When (Mg, V)-codoped AlN in the rocksalt structure (16.7% and 8.33% of cation sites, respectively) (stress-free, Al36Mg8V4N48 SQS supercell, one configuration) is calculated with DFT-PBEsol (remark: not checked against measurements), the lattice constant a is 4.101 Å.
We ran DFT (LDA) on Ba-substituted perovskite SrTiO3 (1 Ba on Sr sites per 4 formula units) ((001) film clamped to the lattice of SrMoO3, space group Pm, pseudocubic axes a ≤ b) (remark: not checked against measurements; for one orientation of the dopants) and found that its lattice constant a is 3.919 Å, its lattice constant b is 3.919 Å, its lattice constant c is 3.850 Å, its volume per formula unit is 59.13 Å³ and its mean bond angle at the anions that join octahedra is 173.8 degrees.
We ran DFT-r2SCAN on zinc blende GaN with Zn on 6.25% of the cation sites and compensating vacancies on 2.08% of the N sites (stress-free, one quasi-random Ga45Zn3N47 cell) (remark: not checked against measurements) and found that its lattice constant a is 4.514 Å.
We ran DFT-r2SCAN on wurtzite Ga0.75Sc0.25N with O on 12.5% of the anion sites and compensating vacancies on 4.17% of the cation sites (stress-free, one quasi-random Ga34Sc12N42O6 cell) (remark: not checked against measurements) and found that its lattice constant a is 3.287 Å and its lattice constant c is 5.178 Å.
When scandium-doped AlN, hexagonal BN-like polymorph with planarity enforced, 41.7% cation-site doping (epitaxially strained to the (0001) plane of the wurtzite phase at -1% biaxial strain, single Al28Sc20N48 SQS) is calculated with DFT-PBEsol (remark: not checked against measurements), the lattice constant a is 3.285 Å and the lattice constant c is 4.494 Å.
When zinc blende ZnO with uncompensated vacancies on 6.25% of the O sites (Zn48O45 supercell, cell shape and volume relaxed to zero stress) is calculated with DFT-r2SCAN (remark: not checked against measurements), the lattice constant a is 4.510 Å.
When the polar Pca2₁ phase of ZrO2 with 6.25 cat.% Lu and compensating vacancies on 1.56% of O sites ((001) film, biaxial strain ε = 0%, one quasi-random cation arrangement in a Zr30Lu2O63 cell) is calculated with DFT-PBEsol (remark: not checked against measurements), the lattice constant a is 5.261 Å, the lattice constant b is 5.061 Å and the lattice constant c is 5.094 Å.
We ran DFT-r2SCAN on w-Al0.75Sc0.25N with 6.25% Hf and 2.08% compensating vacancies on the cation sublattice ((0001) film, biaxial strain ε = -3%, one quasi-random cation arrangement in an Al32Sc12Hf3N48 cell) (remark: not checked against measurements) and found that its lattice constant a is 3.178 Å and its lattice constant c is 5.104 Å.
We ran DFT-PBEsol on zinc blende AlN with Zn on 33.3% of the cation sites and V on 16.7% of the cation sites (stress-free, one quasi-random Al24Zn16V8N48 cell) (remark: not checked against measurements) and found that its lattice constant a is 4.447 Å.
We ran DFT-r2SCAN on ZnO:In with compensating cation vacancies, layered hexagonal with the layers fixed flat, cation-site fractions 4.17% In and 2.08% vacant (stress-free, Zn45In2O48 SQS supercell, one configuration) (remark: not checked against measurements) and found that its lattice constant a is 3.434 Å and its lattice constant c is 4.480 Å.
We ran DFT-PBEsol on ruthenium monoaluminide (space group Pm-3m, no. 221) and found that its lattice constant a is 2.977 Å. Experiment gives it a = 2.992 Å (quoted from Fleischer et al.).
We ran DFT-r2SCAN on MoRhP (space group Pnma, no. 62) (c > a > b) and found that its lattice constant a is 5.948 Å, its lattice constant b is 3.918 Å and its lattice constant c is 6.978 Å.
When (Zn, Si)-codoped GaN in the rocksalt structure (16.7% and 16.7% of cation sites, respectively) (stress-free, Ga32Zn8Si8N48 SQS supercell, one configuration) is calculated with r²SCAN+rVV10 (remark: not checked against measurements), the lattice constant a is 4.187 Å.
We ran DFT (LDA) on polar orthorhombic (Pca21) Hf0.5Zr0.5O2 with Ca on 3.12% of the cation sites and compensating vacancies on 1.56% of the O sites ((111) film at -1% biaxial strain, one quasi-random Zr16Hf15CaO63 cell) (remark: not checked against measurements) and found that its lattice constant a is 5.175 Å, its lattice constant b is 4.989 Å and its lattice constant c is 5.019 Å.
When the perovskite modification of LaScO3 ((110) epilayer, +2% equibiaxial strain, Pnma, pseudocubic axes chosen so that a ≤ b) is calculated with DFT (LDA) (remark: not checked against measurements), the lattice constant a is 3.990 Å, the lattice constant b is 3.990 Å, the lattice constant c is 4.073 Å, the volume per formula unit is 64.78 Å³, the mean bond angle at the anions that join octahedra is 148.1 degrees and the largest deviation of a cell angle from 90° is 2.4 degrees.
We ran DFT-r2SCAN on halite-type Ga0.75Sc0.25N with gadolinium replacing 12.5% of the host cations (stress-free, Ga30Sc12Gd6N48 SQS supercell, one configuration) (remark: not checked against measurements) and found that its lattice constant a is 4.471 Å.
When a rutile TiO2 supercell (8 formula units) containing 1 oxygen vacancy and 2 Al substituting for Ti (most stable configuration found, (100)-oriented film, +1% in-plane biaxial strain, P1 symmetry, axes of the ideal rutile cell) is calculated with DFT (LDA) (remark: not checked against measurements), the lattice constant a is 4.450 Å, the lattice constant b is 4.549 Å, the lattice constant c is 2.957 Å, the volume per formula unit is 29.92 Å³ and the largest deviation of a cell angle from 90° is 1.8 degrees.
When orthorhombic Pca2_1 Hf0.5Zr0.5O2:Sc (6.25% of cation sites) with compensating vacancies on 1.56% and additional uncompensated vacancies on 3.12% of the O sites (stress-free, Hf15Zr15Sc2O61 SQS supercell, one configuration) is calculated with DFT-PBEsol (remark: not checked against measurements), the lattice constant a is 5.232 Å, the lattice constant b is 5.030 Å and the lattice constant c is 5.051 Å.
We ran DFT-PBEsol on zincblende GaN with 4.17% of the cations replaced by Mg and 4.17% of the anions by O (stress-free, Ga46Mg2N46O2 SQS supercell, one configuration) (remark: not checked against measurements) and found that its lattice constant a is 4.505 Å.
We ran DFT-PBEsol on a (100)-oriented TiO2/SiO2 superlattice in the rutile structure (P2/m phase, 5/1 stacking of cation planes, no applied stress, in the undistorted rutile frame) (remark: not checked against measurements) and found that its lattice constant a is 4.553 Å, its lattice constant b is 4.518 Å, its lattice constant c is 2.895 Å, its volume per formula unit is 29.77 Å³ and its largest deviation of a cell angle from 90° is 0.4 degrees.
When the perovskite modification of LaAlO3 ((001) film at +2% biaxial strain, space group Imma, pseudocubic axes a ≤ b) is calculated with r²SCAN+rVV10 (remark: not checked against measurements), the lattice constant a is 3.856 Å, the lattice constant b is 3.856 Å, the lattice constant c is 3.722 Å, the volume per formula unit is 55.35 Å³ and the mean bond angle at the anions that join octahedra is 169.2 degrees.
When the perovskite modification of SrSnO3 ((111) film at 0% biaxial strain, space group Pnma, pseudocubic axes a ≤ b ≤ c) is calculated with DFT-PBEsol (remark: not checked against measurements), the lattice constant a is 4.038 Å, the lattice constant b is 4.050 Å, the lattice constant c is 4.050 Å, the volume per formula unit is 66.21 Å³, the mean bond angle at the anions that join octahedra is 155.8 degrees and the largest deviation of a cell angle from 90° is 0.2 degrees.
We ran r²SCAN+rVV10 on rutile-phase TiO2 containing 1 Dy and 1 Ta in place of Ti atoms per 8 formula units (minimum-energy configuration among those examined, no residual stress, sp. gr. Cm, rutile parent-cell axes (a ≤ b)) (remark: not checked against measurements) and found that its lattice constant a is 4.690 Å, its lattice constant b is 4.690 Å, its lattice constant c is 3.037 Å, its volume per formula unit is 33.38 Å³ and its largest deviation of a cell angle from 90° is 1.8 degrees.
When rutile TiO2 codoped with 2 In_Ti and 2 Cl_O per 8 f.u. (lowest arrangement found, stress-free, space group Imma, the ideal rutile cell's axes a ≤ b) is calculated with r²SCAN+rVV10 (remark: not checked against measurements), the lattice constant a is 4.836 Å, the lattice constant b is 4.836 Å, the lattice constant c is 3.111 Å, the volume per formula unit is 36.12 Å³ and the largest deviation of a cell angle from 90° is 6.8 degrees.